Calculated properties

## MgLu3O (space group Pm-3m), +2% biaxial strain in the (111) plane
PET-OMAD-S (machine-learned potential) results
remark: without LO-TO splitting
highest Γ-point phonon frequency: 331 cm⁻¹

## molybdenum vanadium carbide MoVC$_{2}$ (space group No. 194)
GGA-PBEsol results
remark: without LO-TO splitting
highest Γ-point phonon frequency: 720 cm⁻¹

## W4Nb7Mo (space group I4/mmm)
GGA-PBEsol results
remark: without LO-TO splitting
highest Γ-point phonon frequency: 249 cm⁻¹

## NbSn3S8 (space group P-3m1)
HSE06+D3(BJ) results
remark: without LO-TO splitting
highest Γ-point phonon frequency: 357 cm⁻¹

## Cd6Te5Se (space group Cm)
bond-order (force field) results
remark: without LO-TO splitting
highest Γ-point phonon frequency: 204 cm⁻¹

## Ca6S5Te (space group C2/m)
r²SCAN results
remark: without LO-TO splitting
highest Γ-point phonon frequency: 278 cm⁻¹

## SiS (silicon monosulfide) (space group No. 36), biaxially strained by +2% in the (010) plane
HSE06+D3(BJ) results
remark: without LO-TO splitting
highest Γ-point phonon frequency: 599 cm⁻¹

## Ge$_{4}$SSe$_{2}$Te (space group No. 10)
SevenNet-0 (machine-learned potential) results
remark: without LO-TO splitting
highest Γ-point phonon frequency: 164 cm⁻¹

## MgCa$_{2}$PAs (space group No. 36), +2.4% (010) biaxial strain, out-of-plane dimension fixed
r²SCAN results
remark: without LO-TO splitting
highest Γ-point phonon frequency: 327 cm⁻¹

## Na2La2SSe3 (space group P3m1)
GGA-PBEsol results
remark: without LO-TO splitting
highest Γ-point phonon frequency: 239 cm⁻¹

## Cu-Pd-Ag compound CuPdAg$_{4}$ (space group No. 12)
GGA-PBEsol results
remark: without LO-TO splitting
highest Γ-point phonon frequency: 206 cm⁻¹

## HgAgNaGeSSe$_{3}$ (space group No. 1), +2% (010) biaxial strain, out-of-plane dimension fixed
r²SCAN results
remark: without LO-TO splitting
highest Γ-point phonon frequency: 350 cm⁻¹

## rubidium gallium hydride RbGaH$_{4}$ (space group No. 216)
GGA-PBEsol results
remark: without LO-TO splitting
highest Γ-point phonon frequency: 1783 cm⁻¹

## CdPb5S2Se4 (space group P1)
r²SCAN results
remark: without LO-TO splitting
highest Γ-point phonon frequency: 198 cm⁻¹

## Cd2Hg2ZnS5 (space group R3m), +1.5% biaxial strain in the (0001) plane, other dimensions held
HSE06 results
remark: without LO-TO splitting
highest Γ-point phonon frequency: 312 cm⁻¹

## β-cristobalite SiO2 (space group I-42d)
PET-OMAD-S (machine-learned potential) results
remark: without LO-TO splitting
highest Γ-point phonon frequency: 1092 cm⁻¹
measured: SiO2 (rutile (stishovite), P42/mnm): highest zone-centre phonon = 967 cm⁻¹ (Raman scattering)